| Crystal | Space group | Case | Theory | Remark | Result | lab value |
|---|---|---|---|---|---|---|
| Sr2RuTiO6 | P4/mmm, no. 123 | (001)-plane biaxial strain: +1.6% | MACE-MPA-0 (machine-learned potential) | - | average volume per atom 13 A^3/atom | - |
| Mn5Co3Pt2 | P4/mmm, no. 123 | - | PBE | - | density 10.77 g/cm³; mean nearest-neighbour (NN) spacing 2.546 Å; length of lattice vector a 2.864 Å; unit-cell edge length c 15.81 Å; average distance from the Mn site to the atoms in its nearest-neighbour shell 2.650 Å | - |
| VTaSe4 | P-6m2, no. 187 | (0001)-plane biaxial strain: -3% | PBE+D3(BJ) | - | density of states within about 0.2 eV of the Fermi energy 0.637 states/eV per atom; spin polarisation near the Fermi level -11.09 %; highest spin magnetic moment among all atomic sites 0.845 μB; strain energy 23.94 meV per atom; mean biaxial stress (tension positive) -6.392 GPa | - |
| ordered Ga0.5Al0.5As0.5Sb0.5 | P3m1, no. 156 | (0001)-plane biaxial strain: -1% | PET-OMAD-S (machine-learned potential) | without LO-TO splitting | highest Γ-point phonon frequency 328 cm⁻¹ | - |
| ordered MgGe0.5Si0.5O3 | R3, no. 146 | - | PBE | - | theoretical band gap 4.4 eV | - |
| ZrSnGeSi3N8 | R3m, no. 160 | -1.2% [0001] uniaxial strain | r²SCAN | - | directional harmonic mean hole mass ⟨1/m_h*⟩⁻¹ 0.577 m0; strain energy 1.877 meV per atom; uniaxial stress σ (positive in tension) -4.644 GPa | - |
| ordered WS0.25Se1.75 | P3m1, no. 156 | (0001)-plane biaxial strain: +1.2% | GFN1-xTB (tight binding) | - | average volume per atom 19 A^3/atom | - |
| ordered GaSe0.5S0.5 | - | two-dimensional structure | PBE | doubtful | electron affinity (EA) 3.9 eV | - |
| rock salt TiN | - | -0.75% [110] uniaxial strain | LDA | - | lowest q = 0 optical phonon frequency ν_opt (minus sign if imaginary) 551.0 cm⁻¹ | - |
| Bi2MnFeO6 | R3 | -1.5% biaxial strain in the (0001) plane | PBEsol | - | average volume per atom 12 A^3/atom | - |
| WSiC2 | P3m1 | +1% uniaxial strain along [11-20], other dimensions held | PBEsol | - | theoretical band gap 0.0 eV | - |
| Ag | Fm-3m, no. 225 | - | PBEsol | - | stiffness matrix element C44 53.32 GPa; Voigt-Reuss-Hill Poisson ratio ν_VRH 0.367; polycrystalline longitudinal elastic wave velocity v_l 3.922 km s⁻¹; polycrystalline transverse sound velocity 1.800 km s⁻¹; Debye characteristic temperature from elastic data 236.6 K | C44 46.1 GPa (A1, single crystal, 298 K, adiabatic), Poisson's ratio 0.37 (fcc), longitudinal speed of sound 3690 m/s (polycrystal), transverse speed of sound 1590 m/s (from measured elastic properties), Debye temperature 214 K (from elastic constants, from experimental elastic constants) |
| ordered LiTa0.5Nb0.5O3 | R3, no. 146 | P = 4 GPa | PBE | - | average volume per atom 11 A^3/atom | - |
| ordered Ga0.25Al0.75N | Pm, no. 6 | ε = +3.6% along [100], all other strain components zero | PBEsol | - | theoretical direct band gap 3.100 eV | Ga0.25Al0.75N (alloy, wurtzite, P63mc): band gap 5.25 eV (film, 300 K, deep-UV photoluminescence) |
| NaBrF2 | R-3m, no. 166 | - | PBEsol+D3(BJ) | without LO-TO splitting | highest Γ-point phonon frequency 490 cm⁻¹ | - |
| MoReSe4 | - | two-dimensional structure, uniaxially strained in-plane by -1.6%, normal to a shortest lattice vector | PBE | - | E_vac − E_F 4.3 eV | - |
| ordered BaZr0.5Ti0.5O3 | P4mm, no. 99 | (110)-plane biaxial strain: -2% | PBEsol | without LO-TO splitting | highest Γ-point phonon frequency 782 cm⁻¹ | - |
| CsTlCl3 | Pm-3m, no. 221 | - | PBE+D3(BJ) | - | theoretical band gap 0.0 eV | CsTlCl3 (perovskite): optical gap 2.5 eV (approximate value) |
| ordered Sn0.5Ge0.5 | F-43m, no. 216 | - | LDA (VWN) | doubtful | density of states within about 0.2 eV of the Fermi energy 0.076 states/eV per atom | - |
| Ti3MoAl8 | Amm2, no. 38 | +0.75% [100] uniaxial strain | r²SCAN | - | average volume per atom 16 A^3/atom | - |
| SbSBr | Pnma, no. 62 | - | PBE+D3(BJ) | - | ε_s 48 | - |
| ordered In0.25Sc0.25Al0.5N | P3m1, no. 156 | P = 9 GPa | HSE06 | - | theoretical direct band gap 2.823 eV | - |
| TaNbP4 | Cm | +1.2% uniaxial strain along [100] | PET-MAD-S 1.6 (machine-learned potential) | - | average volume per atom 16 A^3/atom | - |
| In3GaO6 | R3 | - | PBE0@PBE | - | theoretical direct band gap 3.737 eV | - |